Simulation summary

* layered perovskite Sr2Nb2O7 (space group Cmc21), -0.8% uniaxial strain along [001]: PBEsol volume per atom 13.7 Å^3/atom; vs observed: unstrained Sr2Nb2O7 (Cmc21): volume = 13.58 Å³/atom (diffraction)
* FeGaI6 (space group Cm): mTASK total magnetic moment per atom 0.62 Bohr magnetons per atom
* MgCl2, sheet, -0.5% biaxial strain in its plane: HSE06 wavenumber of the lowest-lying optical phonon at the Brillouin zone centre (negative if imaginary) 156.3 cm-1
* Cd7Al (space group Fm-3m): PET-OMat-S (machine-learned potential) ΔH_f 0.06 eV/atom
* CuOF (space group Pna21): r²SCAN+D3(BJ) N(E) within ~0.4 eV of E_F 0.384 states/eV per atom, electron spin polarization in an energy window around E_F -20.79 %, max. atomic spin moment m_s 0.926 μB
* TiSi (space group P4/mmm): rev-vdW-DF2 (remark: doubtful) avg. Fermi velocity v_F 4.852 10⁵ m/s
* K2SBr3Cl3 (space group Fmm2): HSE06 lowest photon energy hν with α ≥ 10 μm⁻¹ 2.862 eV, optical reflectivity at a wavelength of 589 nm 16.71 %, refractive index at 589 nm 2.383, extinction coefficient κ (λ = 589 nm) 0.000, refractive index at 193 nm 0.615, extinction coefficient κ (λ = 193 nm) 0.845
* ScSb3Se4Te2 (space group Cm): r²SCAN+rVV10 electron band mass 0.31 m_0
* RuRh4Si5 (space group Cmmm): vdW-DF2 theoretical electronic band gap 0.00 eV
* C28H26Pb2 (space group P-1): rVV10 volume per atom 10.4 Å^3/atom
* Ga2AlN2P (space group P3m1): HSE06 theoretical electronic band gap 0.00 eV
* PdAuIn (space group I4mm): WC theoretical electronic band gap 0.00 eV
* Na2HfF6 (space group P-31m): PET-MAD-S 1.6 (machine-learned potential) G_H 25.15 GPa, Young's modulus (Voigt–Reuss–Hill average) 64.41 GPa, elastic tensor component C11 70.53 GPa, elastic tensor component C12 29.67 GPa, elastic tensor component C13 41.29 GPa, elastic tensor component C33 78.72 GPa
* 4H-SnS2, -2% uniaxial strain along [11-20]: HSE06+D3 volume per atom 23.2 Å^3/atom
* 3R-Ta2CS2 (space group R-3m): r²SCAN+D3(BJ) a-axis lattice constant 3.273 Å, c-axis length 25.57 Å, volumetric mass density 9.198 g/cm³, average distance from each atom to its closest neighbor 2.328 Å, smallest first-neighbour distance of carbon 2.228 Å, largest C–ligand distance in the first coordination shell 2.228 Å; vs observed: a = 3.276, c = 25.62 Å (3-layer polytype, powder)
* Rh5Sn3 (space group Cmmm), -3.6% biaxial strain in the (001) plane: PBEsol N(E) within ~0.2 eV of E_F 0.637 states/eV per atom, energy relative to the unstrained structure 42.16 meV atom⁻¹, mean in-plane stress (negative in compression) -12.57 GPa